Q: What does r2SCAN give for 1T-CrTe2?
A: The formation energy per atom is -0.4 eV per atom.

Q: What does B3LYP give for Ag2KSbS3 (#2)?
A: The calculated direct band gap is 3.12 eV.

In the lab, NiHoSb (F-43m) shows a volume of 20.74 Å³/atom (diffraction).
Q: What does PBE give for half-Heusler NiHoSb?
A: The volume per atom is 21 A^3/atom.

When EuTe (Fm-3m) is measured, the C11 is 93.6 GPa (77.6 K) and the C12 is 6.7 GPa (77.6 K).
Q: What does PBE0 give for rocksalt EuTe?
A: The shear modulus (isotropic average) is 23.0 GPa, the E_iso is 56.6 GPa, the Poisson coefficient ν in the isotropic approximation is 0.229, the elastic constant C11 is 85.7 GPa, the elastic constant C12 is 9.4 GPa and the elastic constant C13 is 9.4 GPa.

Experiment gives TmTe (Fm-3m) a zone-centre LO phonon of 146 cm⁻¹ (IR reflectivity).
Task: estimate the BLYP result for rocksalt TmTe (4f in valence) (remark: the same as its TO mode, since it is a metal in this method).
Answer: Γ-point LO phonon wavenumber 99.1 cm-1

Q: What does rVV10 give for β1-Ni3Si?
A: The elastic constant C33 is 305 GPa, the elastic constant C44 is 129 GPa and the elastic constant C66 is 129 GPa.

In the lab, PtAs2 (Pa-3) shows a Debye temperature of 325 K (approximate).
Task: estimate the revTPSS result for sperrylite (PtAs2).
Answer: vL 5.02 km s⁻¹, transverse sound velocity vt 2.90 km s⁻¹ and Debye temperature θD 364 K

Task: estimate the rVV10 result for C14 Os2Y.
Answer: magnetization M 0.0 μ_B/atom

Q: What does PET-OMat (a learned potential that was trained on PBE), at its own relaxed structure and not DFT's give for CsCl-type AgLa (#221)?
A: The formation energy per atom is -0.3 eV per atom.

Q: What does r²SCAN+D3 give for GaY (#63)?
A: The magnetization M is 0.1 μ_B/atom.

Experimentally, SiC (F-43m) has a volume of 10.35 Å³/atom (diffraction).
Task: estimate the AM05 result for 3C-SiC (F-43m).
Answer: volume per atom 10 A^3/atom

Task: estimate the LAK result for rocksalt FeO (remark: in its own antiferromagnetic order).
Answer: magnetization M 0.0 μ_B/atom

In the lab, Os2Si3 (Pbcn) shows a band gap of 2.3 eV (orthorhombic).
Q: What does HSEsol give for Os2Si3 (Pbcn)?
A: The calculated band gap is 1.5 eV.

Experimentally, CoSb2O6 (P42/mnm) has an ordered moment of 3.3 μB (for Co, give or take 0.2, extrapolated to 0 K, by neutron diffraction).
Task: estimate the PBE+U result for CoSb2O6 (P42/mnm).
Answer: Co spin moment 2.58 μB

In the lab, Cu3SbSe3 (Pnma) shows a band gap of 0.95 eV (powder, 295 K, optical absorption edge).
Task: estimate the HSE06, corrected for spin-orbit coupling result for bytízite (Cu3SbSe3).
Answer: calculated band gap 1.5 eV

When PbO2 (P42/mnm) is measured, the formation enthalpy is -277 kJ/mol (rutile, 298 K).
Q: What does rev-vdW-DF2 give for beta-PbO2?
A: The formation energy per atom is -0.9 eV per atom.